{"formula": "FeOCl-type ZrNBr", "xc": "rVV10", "computed E_g^dir [eV]": 1.823}
{"formula": "O4 Sn1 Zn2", "sg": "Pbam, #55", "xc": "mBJ", "computed E_g^dir [eV]": 2.860}
{"formula": "O2 Ti1", "sg": "P42/mnm, #136", "case": "in the GeO2 lattice", "xc": "GW (G0W0@PBEsol)", "computed E_g^dir [eV]": 3.463, "experimental value": "unstrained O2 Ti1 (rutile, P42/mnm): smallest direct gap 3.2 eV"}
{"formula": "Pb2 Se1 Sn2 Te3", "sg": "Pm, #6", "xc": "r2SCAN", "computed E_g^dir [eV]": 0.685}
{"formula": "NaOH", "sg": "Pbcm", "case": "+1.5% biaxial strain in the (010) plane, other dimensions held", "xc": "PBE", "computed E_g^dir [eV]": 3.338}
{"formula": "TiS2", "sg": "P-3m1", "xc": "r2SCAN+rVV10", "computed E_g^dir [eV]": 0.637}
{"formula": "Bi1 O6 Sr2 Ta1", "sg": "I4/m, #87", "xc": "PBE", "computed E_g^dir [eV]": 2.588}
{"formula": "InGa2PAs2", "sg": "Imm2", "xc": "LDA", "remark": "doubtful: the gap is so narrow that the bands may be crossed or inverted", "computed E_g^dir [eV]": 0.028}
{"formula": "Ag2 Nb1 O6 Ta1", "sg": "R-3, #148", "xc": "PBEsol", "computed E_g^dir [eV]": 1.513}
{"formula": "Ca1 K1 Nb1 O6 Sn1", "sg": "F-43m, #216", "xc": "PBE0@PBE", "computed E_g^dir [eV]": 6.245}
{"formula": "O6 Pb1 Sr2 Zr1", "sg": "P4/mmm, #123", "xc": "HSE06@PBE", "computed E_g^dir [eV]": 2.794}
{"formula": "Pb2ZrTiO6", "sg": "R3m", "case": "-1% biaxial strain in the (0001) plane", "xc": "HSE03", "computed E_g^dir [eV]": 4.047}
{"formula": "double perovskite Ba2CdWO6", "sg": "Fm-3m", "xc": "LAK", "computed E_g^dir [eV]": 3.751}
{"formula": "Hf1 O8 Ti1 Zr2", "sg": "I-4, #82", "case": "biaxially strained by +3% in the (001) plane", "xc": "PBEsol", "computed E_g^dir [eV]": 3.242}
{"formula": "Li2Sr2CTe", "sg": "Pmn21", "case": "+1.6% uniaxial strain along [100]", "xc": "HSE06@PBE", "computed E_g^dir [eV]": 1.238}
{"formula": "O6 Sn1 Sr2 Ti1", "sg": "P4/mmm, #123", "xc": "PBE0", "computed E_g^dir [eV]": 4.542}
{"formula": "K2TaNbO6", "sg": "Fm-3m", "xc": "GW (G0W0@PBE)", "computed E_g^dir [eV]": 2.724}
{"formula": "ordered In1.5Al0.5O3", "sg": "R3, #146", "case": "under biaxial strain of +1.6% in the (0001) plane, other dimensions fixed", "xc": "HSE06@PBE", "computed E_g^dir [eV]": 2.903}
{"formula": "Ge1 O8 Si1 Zr2", "sg": "I-4, #82", "case": "ε_[110] = +2.4%, uniaxial", "xc": "PW91", "computed E_g^dir [eV]": 3.779}
{"formula": "β-Sn3N4", "xc": "HSE06@PBE", "computed E_g^dir [eV]": 1.310, "experimental value": "Sn3N4 (γ, spinel, Fd-3m): band gap 1.55 eV"}
{"formula": "Nb1 O8 Sc1 Ta1 Y1", "sg": "P2, #3", "xc": "PBEsol", "computed E_g^dir [eV]": 3.904}
{"formula": "Al8As7Sb", "sg": "Pm", "case": "+2% biaxial strain in the (001) plane", "xc": "vdW-DF-C09", "computed E_g^dir [eV]": 1.305}
{"formula": "Sr2HfZrO6", "sg": "P4/mcc", "xc": "HSE06@PBE", "computed E_g^dir [eV]": 5.700}
{"formula": "wurtzite LiCl", "xc": "PBEsol", "computed E_g^dir [eV]": 5.775, "experimental value": "LiCl (NaCl structure, Fm-3m): band gap 9.4 eV"}
{"formula": "ordered In0.5Al0.5Sb", "sg": "P3m1, #156", "case": "biaxially strained by +2.4% in the (0001) plane", "xc": "PBE", "remark": "doubtful: the gap is so narrow that the bands may be crossed or inverted", "computed E_g^dir [eV]": 0.048}
{"formula": "Cd4CCl4", "sg": "I4/mmm", "xc": "r2SCAN", "computed E_g^dir [eV]": 1.351}
{"formula": "fluorite CaF2", "xc": "PBE", "computed E_g^dir [eV]": 7.393, "experimental value": "smallest direct gap 12.1 eV (far-UV reflectance)"}
{"formula": "RbLaS2", "sg": "R-3m", "case": "-2.4% biaxial strain in the (10-10) plane", "xc": "r2SCAN", "computed E_g^dir [eV]": 3.101}
{"formula": "Ge1 Hf1 O8 Si2", "sg": "Imm2, #44", "xc": "HSE06@PBE", "computed E_g^dir [eV]": 4.572}
{"formula": "ordered Si0.5Ge0.5", "sg": "C2/c, #15", "case": "under 0.5 GPa pressure", "xc": "HSE06@PBE", "computed E_g^dir [eV]": 1.196}
{"formula": "ordered Ga0.4Al0.6Sb", "sg": "I-4m2, #119", "case": "under 6 GPa pressure", "xc": "PBE0", "computed E_g^dir [eV]": 2.015}
{"formula": "O4 Ru1", "sg": "C2/c, #15", "case": "+1.6% [001] uniaxial strain, lateral dimensions fixed", "xc": "rev-vdW-DF2", "computed E_g^dir [eV]": 2.421}